DFT results

A neutral H interstitial in K2PdTe2 (space group C2/m) (35-atom cell) was studied in HSE, where its calculated widest gap near the Fermi level equals 0.590 eV and its calculated gap between filled and empty levels equals 0.000 eV. Substitutional Ge on the Si site in chromium silicon telluride (space group R-3) (1 in 6) was studied in SCAN, where its calculated widest gap near the Fermi level equals 0.558 eV and its calculated gap between filled and empty levels equals 0.558 eV. As measured, undoped CrSiTe3 (layered rhombohedral R-3) has a band gap of 0.4 eV (single crystal, 300 K, UV-visible absorption). A neutral vacancy on the Ga sublattice (site 2 of 2) in LiAgGa2Se4 (space group I-4) (32-atom cell) was studied in HSE, where its calculated widest gap near the Fermi level equals 2.120 eV and its calculated gap between filled and empty levels equals 0.000 eV. Experimentally, undoped Li0.5Ag0.5GaSe2 (alloy, I-42d) has a band gap of 2.2 eV. A neutral vacancy on the Al sublattice (site 1 of 6) in Al3PAsSb (space group P1) (48-atom cell) was studied in HSE, where its calculated widest gap near the Fermi level equals 1.293 eV and its calculated gap between filled and empty levels equals 0.000 eV. MgCdSe2 (space group Pmc21) was studied in HSEsol, where its calculated widest gap near the Fermi level equals 2.394 eV and its calculated gap between filled and empty levels equals 2.394 eV. Within v2-sregTM, substitutional Ta on the vanadium site in Ca2VN3 (space group Cmc21) (1 in 6) is found to have a calculated widest gap near the Fermi level of 2.122 eV and a calculated gap between filled and empty levels of 2.122 eV. A neutral vacancy on the O sublattice in Ba2CdTeO6 (space group R-3) (30-atom cell) was studied in AM05, where its calculated widest gap near the Fermi level equals 0.521 eV and its calculated gap between filled and empty levels equals 0.521 eV. In experiments on undoped Ba2CdTeO6 (I4/m), the band gap is 3.3 eV (powder, diffuse reflectance). Within HSE, Er substituting for Ca in CaGeO3 perovskite (space group Pnma) (1 in 8) (remark: doubtful) is found to have a calculated widest gap near the Fermi level of 3.596 eV, a net spin moment of the cell of 2.75 μB and a largest spin moment on one atom of 2.950 μB. Substitutional Y on the Zr site (site 1 of 2) in HfZr3O8 (space group C222) (1 in 12) was studied in HSE (remark: doubtful: the run may have ended in a false, metastable or unconverged electronic or spin state), where its calculated widest gap near the Fermi level equals 5.283 eV, its calculated gap between filled and empty levels equals 0.000 eV and its largest spin moment on one atom equals 0.159 μB. Substitutional Cr on the Ti site in tialite (aluminum titanate) (1 in 6) was studied in DD-r2SCANH, where its calculated widest gap near the Fermi level equals 4.377 eV, its calculated gap between filled and empty levels equals 4.377 eV, its net spin moment of the cell equals 2 μB and its largest spin moment on one atom equals 1.760 μB. Within HISS, substitutional S on the Se site in zinc-blende magnesium selenide (space group F-43m) (1 in 27) is found to have a calculated widest gap near the Fermi level of 4.144 eV and a calculated gap between filled and empty levels of 4.144 eV. Experimentally, undoped MgSe (zinc blende, F-43m) has a band gap of 4.05 eV (300 K). Cd2Zn3O5 (space group Imm2) was studied in DD-RSH-CAM, where its calculated widest gap near the Fermi level equals 2.422 eV and its calculated gap between filled and empty levels equals 2.422 eV. In experiments on Cd0.4Zn0.6O (alloy, wurtzite, P63mc), the optical gap is 2.95 eV (direct, electrodeposited polycrystalline film, optical transmission). Within AK13, Cu2BiInSe4 (space group I-42m) is found to have a calculated widest gap near the Fermi level of 1.146 eV and a calculated gap between filled and empty levels of 1.146 eV. Substitutional As on the Te site (site 2 of 3) in Cd3SeTe2 (space group P-4m2) (1 in 8) was studied in optB88-vdW, where its calculated widest gap near the Fermi level equals 0.279 eV and its calculated gap between filled and empty levels equals 0.000 eV. Within r²SCAN, Tl2PbHfSe4 (space group C2/c) is found to have a calculated widest gap near the Fermi level of 0.914 eV and a calculated gap between filled and empty levels of 0.914 eV. Within DFT-LDA, substitutional Ba on the Cs site (8-fold site) in Cs2Te3 (space group Cmc21) (25% Ba) is found to have a calculated widest gap near the Fermi level of 0.297 eV and a calculated gap between filled and empty levels of 0.000 eV. Substitutional Cr on the Mo site in Chevrel-phase Mo3S4 (1 in 12) was studied in r2SCAN-L, where its calculated widest gap near the Fermi level equals 0.357 eV and its calculated gap between filled and empty levels equals 0.000 eV. Measurements on undoped Mo3S4 (Mo6PbS8 type, R-3) find a band gap of 0 eV (a metal, no gap). Within r²SCAN, Sb substituting for S in stannite Cu2ZnSiS4 (space group I-42m) (1 in 16) (remark: doubtful) is found to have a calculated widest gap near the Fermi level of 0.748 eV. In experiments on undoped Cu2ZnSiS4 (α, orthorhombic), the band gap is 3.04 eV. Within HSE, a neutral Fe vacancy (site 1 of 2) in ZnFePO5 (space group P-1) (32-atom cell) is found to have a calculated widest gap near the Fermi level of 1.917 eV, a calculated gap between filled and empty levels of 1.917 eV, a net spin moment of the cell of 4 μB and a largest spin moment on one atom of 3.483 μB. Within CAM-B3LYP, a neutral Ba-on-Pb antisite defect in BaPbCl4 (space group P4/mmm) (24-atom cell) is found to have a calculated widest gap near the Fermi level of 7.495 eV and a calculated gap between filled and empty levels of 7.495 eV. CaMnGe2O7 (space group C2) was studied in HSEsol, where its calculated widest gap near the Fermi level equals 2.737 eV, its calculated gap between filled and empty levels equals 2.737 eV and its largest spin moment on one atom equals 2.730 μB. Within HSE, substitutional S on the Te site (next to 1 Ag and 3 Mn) in NaAgMnTe2 (space group P3m1) (1 in 12) (remark: not the ground state) is found to have a calculated widest gap near the Fermi level of 1.215 eV, a calculated gap between filled and empty levels of 1.215 eV, a net spin moment of the cell of 30 μB and a largest spin moment on one atom of 4.643 μB. Substitutional Ru on the Ge site in GST124 (space group R3m) (1 in 4) was studied in B1WC (remark: doubtful), where its calculated widest gap near the Fermi level equals 0.237 eV and its calculated gap between filled and empty levels equals 0.237 eV. Li2MgZnN2 (space group R3m) was studied in HSE, where its calculated widest gap near the Fermi level equals 2.663 eV and its calculated gap between filled and empty levels equals 2.663 eV.